Computed values

| Crystal | Space group | Functional | Volume [Å³ per atom] | experiment |
|---|---|---|---|---|
| tetra-auricupride (CuAu) | - | MACE-MPA-0 (machine-learned potential) | 15.1 | volume 14.39 Å³/atom (diffraction) |
| In4Ni8Re3Mn | Pm-3m | DFT-PBE | 14.1 | - |
| TaC | Immm | MACE-MPA-0 (machine-learned potential) | 11.2 | TaC (Fm-3m): volume 11.04 Å³/atom (diffraction) |
| ordered Hf0.5Zr0.25Ti0.25S2 | P2/m | PBE+D3(BJ) | 20.9 | - |
| ordered BaMo0.5W0.5O4 | I-4 | PET-OMat-S (machine-learned potential) | 17.6 | - |
| RbGeBrI2 | Cm | MACE-MPA-0 (machine-learned potential) | 44.2 | - |
| ordered Ga0.8Al0.2P0.8As0.2 | Cm | GFN1-xTB (tight binding) | 22.4 | - |
| Cu7AuAg4Sn4 | P-43m | DFT-PBEsol | 15.8 | - |
| ordered Sc0.25In0.25Al0.5N | P3m1 | PET-MAD-S 1.6 (machine-learned potential) | 12.7 | - |
| WC-type ZrS | - | PET-OMat-S (machine-learned potential) | 17.9 | ZrS (P4/nmm): volume 19.88 Å³/atom (diffraction) |
| In3Ta5 | Im-3m | DFT-PBEsol | 18.5 | - |
| antiperovskite Ca3NBi | Pm-3m | DFT (r2SCAN) | 23.5 | volume 23.36 Å³/atom (diffraction) |
| SnSiGe2 | P-4m2 | DFT (LDA) | 23.7 | - |
| B1 ScP | - | DFT-PBEsol | 18.1 | volume 18.74 Å³/atom (diffraction) |
| Sn3ZrO8 | I-42m | DFT (r2SCAN) | 11.4 | - |
| Cd6Te4SSe | Cm | Stillinger-Weber (force field) | 31.2 | - |
| ScIn2N3 | Cmc21 | MACE-MPA-0 (machine-learned potential) | 15.6 | - |
| K2GeF6 | P-3m1 | PET-MAD-S 1.6+D3(BJ) (machine-learned potential) | 13.6 | volume 14.13 Å³/atom (diffraction) |
| rock-salt NbC | Fm-3m | PET-OMat-S (machine-learned potential) | 11.4 | volume 11.16 Å³/atom (diffraction) |
| AlGaO3 | R-3 | SevenNet-0 (machine-learned potential) | 9.4 | - |
| Al3Ni | R-3m | SevenNet-l3i5 (machine-learned potential) | 14.4 | - |
| YSbI6 | R3 | PBE+D3(BJ) | 40.9 | - |
| SrPb2BaHF7 | Amm2 | SevenNet-0 (machine-learned potential) | 18.1 | - |
| Ni3Cu3Se5S | P3m1 | SevenNet-l3i5 (machine-learned potential) | 18.5 | - |
| VTaZrSi6 | P2 | DFT (r2SCAN) | 14.5 | - |
| Ta4Cu3PtAl8 | Immm | DFT-PBE | 15.7 | - |
| Cd2Mg4SSe2Te3 | Cm | PBE+D3(BJ) | 30.0 | - |
| ordered LuAl0.75Ga0.25O3 | R3 | DFT-PBE | 11.3 | - |
| Ca3SiO | Imma | SevenNet-0 (machine-learned potential) | 21.1 | Ca3SiO (Pnma): volume 20.98 Å³/atom (diffraction) |
| ordered Al0.5In1.5O3 | R3 | DFT-PBE | 12.0 | - |
| B3NP2 | Imm2 | DFT-PBEsol | 9.5 | - |
| orthorhombic tridymite (SiO2) | C2221 | SevenNet-0+D3(BJ) (machine-learned potential) | 14.6 | volume 15.08 Å³/atom (diffraction) |